* CoPt2NiSi4 [Pm], biaxial ε∥ = -1%, (010) plane: rev-vdW-DF2 computed energy gap 0.0 eV
* CuAlO2 (copper aluminum oxide) [R-3m], keeping the CuCrO2 lattice: PBE computed energy gap 1.6 eV
* HfSi2O6 [C222]: HSE06@PBE computed energy gap 6.6 eV
* SnO2 (tin dioxide) [P3221]: HSE06 computed energy gap 3.4 eV; vs expt.: SnO2 (rutile, P42/mnm): band gap = 3.8 eV (powder, UV-vis-NIR diffuse reflectance)
* Sb2Te3 [R-3m], at 3 GPa: PBE0 computed energy gap 0.0 eV; vs expt.: Sb2Te3 (layered quintuple-layer structure, R-3m) at ambient pressure: band gap = 0.2 eV (scanning tunneling spectroscopy)
* tetragonal thallium indium ditelluride [I4/mcm]: HSE06@PBE computed energy gap 1.0 eV; vs expt.: band gap = 0.86 eV (indirect)
* InBP2 [P-4m2], biaxial ε∥ = +3%, (001) plane: GW (G0W0@PBE) computed energy gap 0.9 eV
* ordered In0.5Al0.5P [P-4m2], -1% axial strain in the [001] direction: GW (G0W0@PBEsol) computed energy gap 2.2 eV; vs expt.: In0.5Al0.5P (alloy, F-43m): smallest direct gap = 2.69 eV (film, 5 K)
* Ag2TeO3 (silver tellurite) [C2/m]: HSE06@PBE computed energy gap 2.4 eV
* HfSn3O6 [P4/mmm], at 4 GPa: PBEsol computed energy gap 1.7 eV
* ordered Sc0.5In0.5N [P3m1], biaxial ε∥ = +0.75%, (0001) plane: WC computed energy gap 1.4 eV
* Cd3HgZn2Te6 [P3m1]: SCAN computed energy gap 0.4 eV
* wurtzite silicon carbide: PBE computed energy gap 2.5 eV; vs expt.: band gap = 3.3 eV (2H, indirect)
* CSi3O8 [Fmm2]: HSE06@PBE computed energy gap 7.1 eV
* Sr2TiPbO6 [Fm-3m]: PBE+U computed energy gap 1.6 eV
* ordered Ca0.5Sr0.5HfO3 [Pmm2]: rev-vdW-DF2 computed energy gap 3.7 eV
* cubic cadmium telluride: PBE0 computed energy gap 2.0 eV; vs expt.: band gap = 1.5 eV (bulk)
* YAlO3 [P3m1]: PBE computed energy gap 2.6 eV
* orthorhombic molybdenum digermanide, uniaxially strained by +3% along [001], zero transverse strain: r²SCAN computed energy gap 0.0 eV; vs expt.: unstrained MoGe2 (phase not stated): band gap = 0 eV (metallic, no gap)
* MnPtNi2 [Pmmm], +1% axial strain in the [001] direction: WC computed energy gap 0.0 eV
* WTi2SnS8 [C2/m], -2% axial strain in the [001] direction: vdW-DF-cx computed energy gap 0.0 eV
* AuGaTe2 [P3m1], +2% biaxial strain in the (0001) plane, other dimensions held: LDA computed energy gap 0.0 eV
* SnGeSe2 [Pmn21], +1.2% biaxial strain in the (010) plane: HSE06@PBE computed energy gap 1.1 eV
* ordered BaCl0.4Br1.6 [P4/n]: HSE06@PBE computed energy gap 5.5 eV
* ordered SrZr0.5Ti0.5O3 [P4/mmm]: PBE computed energy gap 1.8 eV
* PdPb2 [I4/mcm], +4.5% biaxial strain in (001), no Poisson relaxation: LDA computed energy gap 0.0 eV; vs expt.: unstrained PdPb2 (I4/mcm): band gap = 0 eV (a metal, no gap)
* PbSnNb2O6 [P4/mmm], biaxial ε∥ = +1.6%, (100) plane: PBEsol computed energy gap 0.0 eV
* MgGeN2 [R3m], -1% biaxial strain in the (0001) plane: GW (G0W0@PBE) computed energy gap 1.2 eV; vs expt.: MgGeN2 (Pna21): band gap = 4.28 eV (film, optical transmittance)
* GaAlO3 [R3c], pressure: 2.5 GPa: RPBE computed energy gap 4.2 eV; vs expt.: GaAlO3 (alloy, R-3c): band gap = 6.45 eV (film, XPS energy-loss onset)
* KLiO [F-43m]: PBEsol computed energy gap 2.3 eV
* ordered Ge0.75Si0.25O2 [Cmmm], biaxial ε∥ = +0.5%, (100) plane: PBE0@PBE computed energy gap 4.3 eV
* Ba2BiTaO6 [R-3], +2% biaxial strain in (0001), no Poisson relaxation: revTPSS computed energy gap 2.6 eV; vs expt.: Ba2BiTaO6 (R-3): band gap = 3.2 eV (film, 40 nm, optical absorption)